{"formula": "YMnSi", "sg": "P4/nmm", "xc": "PBEsol", "average DOS within approximately ±0.2 eV of the Fermi level [states/eV per atom]": 0.797, "spin polarization around the Fermi energy [%]": -38.64, "largest atomic spin magnetic moment [Bohr magnetons]": 1.878}
{"formula": "CeAlSn", "sg": "I41md", "case": "-2.4% biaxial strain in the (001) plane", "xc": "r2SCAN", "remark": "doubtful: the cells may be in different spin or electronic states, so their differences needn't come from the stated change", "average DOS within approximately ±0.2 eV of the Fermi level [states/eV per atom]": 0.270, "spin polarization around the Fermi energy [%]": 24.52, "largest atomic spin magnetic moment [Bohr magnetons]": 0.945}
{"formula": "half-Heusler LuPtBi", "xc": "LDA (VWN)", "average DOS within approximately ±0.2 eV of the Fermi level [states/eV per atom]": 0.089}
{"formula": "PdCuAuAl", "sg": "F-43m", "case": "at 5 GPa", "xc": "PBEsol", "average DOS within approximately ±0.2 eV of the Fermi level [states/eV per atom]": 0.310, "average electron speed at the Fermi level [10⁵ m/s]": 11.18}
{"formula": "YInGa2N4", "sg": "Pmmm", "case": "at the lattice parameters of YInAl2N4", "xc": "PBEsol", "remark": "doubtful", "average DOS within approximately ±0.2 eV of the Fermi level [states/eV per atom]": 0.110}
{"formula": "NbSTe", "sg": "P6_3mc", "xc": "SCAN", "average DOS within approximately ±0.2 eV of the Fermi level [states/eV per atom]": 1.054}
{"formula": "TiNbC2", "sg": "P4/mmm", "case": "biaxial ε∥ = +1.5%, (001) plane", "xc": "PBE+SOC", "average DOS within approximately ±0.2 eV of the Fermi level [states/eV per atom]": 0.331, "average electron speed at the Fermi level [10⁵ m/s]": 6.314}
{"formula": "BaHgPb", "sg": "C2/m", "case": "biaxial ε∥ = +3%, (001) plane", "xc": "PBEsol", "remark": "doubtful", "average DOS within approximately ±0.2 eV of the Fermi level [states/eV per atom]": 0.266}
{"formula": "Hf2CN", "sg": "R-3m", "xc": "PBE", "average DOS within approximately ±0.2 eV of the Fermi level [states/eV per atom]": 0.226, "average electron speed at the Fermi level [10⁵ m/s]": 8.952}
{"formula": "CSi7", "sg": "P-43m", "xc": "PBE", "average DOS within approximately ±0.2 eV of the Fermi level [states/eV per atom]": 0.047, "isotropic shear modulus μ (Hill approximation) [GPa]": 73.19, "Young's modulus E in the Hill approximation [GPa]": 178.0, "elastic stiffness c11 [GPa]": 178.9, "elastic stiffness c12 [GPa]": 67.08, "elastic stiffness c44 [GPa]": 87.62}
{"formula": "SiS2", "sg": "P6_3/mmc", "xc": "PBE+D3", "average DOS within approximately ±0.2 eV of the Fermi level [states/eV per atom]": 0.132}
{"formula": "zinc-blende NbN", "sg": "F-43m", "xc": "PBEsol", "average DOS within approximately ±0.2 eV of the Fermi level [states/eV per atom]": 0.679}
{"formula": "ordered TiGa0.5Al0.5", "sg": "Cmmm", "case": "uniaxial [010] strain of +0.75%", "xc": "PBE", "average DOS within approximately ±0.2 eV of the Fermi level [states/eV per atom]": 0.858, "average electron speed at the Fermi level [10⁵ m/s]": 3.220, "strain energy Es [meV per atom]": 0.225, "uniaxial normal stress (compression negative) [GPa]": 0.902}
{"formula": "Y4Pd4InBi", "sg": "P4/m", "case": "on the lattice of Y4Pd4AlBi", "xc": "LAK", "average DOS within approximately ±0.2 eV of the Fermi level [states/eV per atom]": 0.547}
{"formula": "In2Te3", "case": "nanosheet", "xc": "PBEsol+D3(BJ)", "average DOS within approximately ±0.2 eV of the Fermi level [states/eV per atom]": 0.384}
{"formula": "PbSnS2", "sg": "P3m1", "case": "at the lattice parameters of PbZnS2", "xc": "LDA", "average DOS within approximately ±0.2 eV of the Fermi level [states/eV per atom]": 0.428, "average electron speed at the Fermi level [10⁵ m/s]": 4.792}
{"formula": "ordered PdSe0.5Te0.5", "case": "nanosheet, at the lattice parameters of Mn2SeTe", "xc": "LDA", "average DOS within approximately ±0.2 eV of the Fermi level [states/eV per atom]": 0.836}
{"formula": "delta-WN", "case": "biaxial ε∥ = +2.4%, (0001) plane", "xc": "optB88-vdW", "average DOS within approximately ±0.2 eV of the Fermi level [states/eV per atom]": 0.526, "average electron speed at the Fermi level [10⁵ m/s]": 6.752, "strain energy Es [meV per atom]": 21.45, "mean in-plane normal stress in the tension-positive convention [GPa]": 13.82}
{"formula": "Nb", "sg": "Im-3m", "xc": "PBE", "average DOS within approximately ±0.2 eV of the Fermi level [states/eV per atom]": 1.471, "average electron speed at the Fermi level [10⁵ m/s]": 5.760}
{"formula": "L10 TiAl", "xc": "r2SCAN", "average DOS within approximately ±0.2 eV of the Fermi level [states/eV per atom]": 0.800, "average electron speed at the Fermi level [10⁵ m/s]": 4.082, "isotropic shear modulus μ (Hill approximation) [GPa]": 77.75, "Young's modulus E in the Hill approximation [GPa]": 191.9, "Poisson's ratio (Voigt–Reuss–Hill average)": 0.234, "longitudinal wave velocity of the polycrystalline aggregate [km/s]": 7.608, "lab value": "TiAl (γ, P4/mmm): shear modulus 70.1 GPa, Young's modulus 175 GPa, Poisson's ratio 0.238"}
{"formula": "cubic Heusler Mn3Ga", "case": "uniaxially strained by +4.5% along [110], zero transverse strain", "xc": "PBEsol", "average DOS within approximately ±0.2 eV of the Fermi level [states/eV per atom]": 0.957, "average electron speed at the Fermi level [10⁵ m/s]": 1.565, "largest atomic spin magnetic moment [Bohr magnetons]": 2.716, "strain energy Es [meV per atom]": 19.07, "uniaxial normal stress (compression negative) [GPa]": 11.74, "lab value": "unstrained Mn3Ga (I4/mmm): ordered moment 2 μB (powder, for Mn, neutron diffraction)"}
{"formula": "CrPS3", "sg": "C2/m", "xc": "LDA", "average DOS within approximately ±0.2 eV of the Fermi level [states/eV per atom]": 0.372, "spin polarization around the Fermi energy [%]": -16.31, "largest atomic spin magnetic moment [Bohr magnetons]": 2.702}
{"formula": "FeNi3B4", "sg": "Cm", "case": "+2.25% shear strain between [010] and [001]", "xc": "PBEsol", "average DOS within approximately ±0.2 eV of the Fermi level [states/eV per atom]": 0.389, "spin polarization around the Fermi energy [%]": 19.15, "largest atomic spin magnetic moment [Bohr magnetons]": 0.429, "strain energy Es [meV per atom]": 1.963, "τ_shear [GPa]": 3.574}
{"formula": "CuZnAs", "sg": "F-43m", "xc": "PBEsol", "average DOS within approximately ±0.2 eV of the Fermi level [states/eV per atom]": 0.117, "isotropic shear modulus μ (Hill approximation) [GPa]": 15.22, "Young's modulus E in the Hill approximation [GPa]": 43.25, "elastic stiffness c11 [GPa]": 100.2, "elastic stiffness c12 [GPa]": 86.83, "elastic stiffness c44 [GPa]": 26.15}